Simulation summary

PET-MAD-S 1.6 (machine-learned potential) run on Pb2MgS2Se [P3m1] finished: lowest zone-center optical phonon frequency (negative if imaginary) = 44.15 cm⁻¹
GGA-PBEsol run on Sr2ZrTiO6 [I4/m], -2.25% uniaxial strain along [110] finished: average volume per atom = 12.6 Å³/atom
AM05 run on In4Ga2P3As3 [Cm] (remark: doubtful: the gap is so narrow that the bands may be inverted) finished: mh* (harmonic average over directions) = 0.064 m0
GGA-PBE run on Ge5Si7 [Cm] finished: mh* (harmonic average over directions) = 0.140 m0
MACE-MPA-0 (machine-learned potential) run on Ti2NbRu3 [P4/mmm] finished: average volume per atom = 15.0 Å³/atom
MACE-MPA-0+D3(BJ) (machine-learned potential) run on tetragonal LaOBiS2 finished: ΔEf = -1.95 eV atom⁻¹
HSE06 run on KLaZr2O6 [Pmm2], on the lattice of KLaTi2O6 finished: calculated minimum direct band gap = 5.221 eV
GGA-PBE run on LiCaCu4 [Cmmm], +0.5% biaxial strain in the (100) plane finished: a = 5.016 angstrom, unit-cell parameter b = 9.297 angstrom, unit-cell edge length c = 4.195 angstrom, crystal density = 5.113 g/cm^3, ⟨dNN⟩ = 2.601 angstrom, d_min(Cu–first shell) = 2.508 angstrom
r²SCAN run on GeTiO4 [F-43m] finished: average volume per atom = 22.9 Å³/atom
r2SCAN+rVV10 run on ReAg [Pm-3m] finished: ΔEf = 1.28 eV atom⁻¹
LDA run on InGa2As2Bi [P3m1] finished: calculated band gap = 0.00 eV
GGA-PBEsol run on Pt5PdGe2Si [Amm2], +1.6% biaxial strain in the (001) plane finished: calculated band gap = 0.00 eV
GGA-PBEsol run on Mo6Co7 [R-3m], +1.6% biaxial strain in the (0001) plane, other dimensions held (remark: doubtful) finished: elastic strain energy = 12.41 meV/atom
r2SCAN+SOC run on GeHgSTe [P4/mmm] finished: average volume per atom = 24.4 Å³/atom
rev-vdW-DF2 run on h-BN [P63/mmc], -1% uniaxial strain along [11-20] finished: elastic strain energy = 2.443 meV/atom, σ (uniaxial, tension positive) = -8.573 GPa
r²SCAN run on TiNb3Si2C6 [P3m1] finished: ΔEf = -0.15 eV atom⁻¹
GGA-PBE run on LiInO2 [P-6m2], at 4 GPa, started as P3m1 finished: relative enthalpy ΔH vs. the P-6m2 polymorph = 0.020 meV/atom
r²SCAN run on cubic ScPb2TaO6 finished: a = 8.146 angstrom, crystal density = 9.048 g/cm^3, ⟨dNN⟩ = 2.174 angstrom [experimental value: a = 8.136 Å (powder X-ray diffraction)]
LAK run on Bi2RuFeO6 [C2/m], at 1.5 GPa finished: DOS near EF (about ±0.2 eV) = 0.264 states/eV per atom, spin polarization P close to the Fermi level = -98.21 %, largest local spin magnetic moment μ_spin = 4.076 Bohr magnetons
LAK run on CdSnO3 [C2/m], -2.4% biaxial strain in the (100) plane (remark: doubtful) finished: mh* (harmonic average over directions) = 1.428 m0
GFN1-xTB (tight binding) run on WMo3S6Se2 [Cm], at 6 GPa finished: average volume per atom = 16.6 Å³/atom
PBE+D3(BJ) run on alpha-BeBr2, -2.4% uniaxial strain along [001] finished: distance from Be to its farthest first-shell neighbor = 2.183 angstrom, average transverse strain = 0.568 %
HSE06@PBE run on CsCl-type RbI finished: calculated band gap = 4.48 eV [experimental value: RbI (rock salt, Fm-3m): band gap = 6.3 eV (mostly low-temperature values)]
GGA-PBE run on villiaumite (NaF) finished: a = 4.697 angstrom, crystal density = 2.692 g/cm^3, ⟨dNN⟩ = 2.348 angstrom [experimental value: a = 4.634 Å (villiaumite, rock salt, 298 K, X-ray diffraction), density = 2.804 g/cm³ (cubic, single crystal, 300 K)]